Simulation summary

When Sr2RuAlO6 (No. 225) (+1.5% biaxial strain parallel to (001)) is calculated with PBEsol+DMFT (remark: not the ground state), the calculated band gap is 1.03 eV.

We ran r²SCAN+D3(BJ)-ATM on CsBa2TaO5 (No. 71) and found that its calculated band gap is 3.63 eV.

When A15 V3Ge (Pm-3n) is calculated with HSEsol, the calculated band gap is 0.00 eV. As measured, it has a band gap of 0 eV (a metal, no gap).

We ran HSE on Ba3LaC4 (No. 139) (at the lattice parameters of Ba3LaO4) and found that its calculated band gap is 0.00 eV.

When Ga2Al3O8 (No. 12) is calculated with rVV10, the calculated band gap is 0.00 eV.

We ran GW (G0W0@HSE06) on Ba3Y4O9 (No. 148) (at the lattice parameters of Ba3In4O9) and found that its calculated band gap is 5.64 eV. Experimentally, unstrained Ba3Y4O9 (R3) has a band gap of 5.59 eV (powder, diffuse reflectance).

We ran TPSS on Ga4P3Bi (No. 160) and found that its calculated band gap is 0.00 eV.

We ran HSE on Pt5CdP (No. 123) and found that its calculated band gap is 0.00 eV.

We ran HSE on ScS2 (No. 12) and found that its calculated band gap is 2.39 eV.

We ran HISS on V4ZnAlC2 (No. 187) and found that its calculated band gap is 0.00 eV.

When Cd5BeS4Se2 (No. 25) is calculated with BEEF-vdW, the calculated band gap is 1.06 eV.

We ran N12-SX on NbIrPb (No. 216) (at the lattice parameters of NbIrSn) and found that its calculated band gap is 1.49 eV.

We ran vdW-DF-C09 on lead disulfide (PbS2) (No. 58) and found that its calculated band gap is 0.47 eV.

We ran HISS on AgAuSe2 (No. 12) (at the lattice parameters of AgAuS2) (remark: doubtful) and found that its calculated band gap is 0.82 eV.

When AuRhO2 (No. 194) is calculated with HSE, the calculated band gap is 1.54 eV.

When HgAs2 (No. 164) is calculated with HISS+SOC, the calculated band gap is 0.00 eV.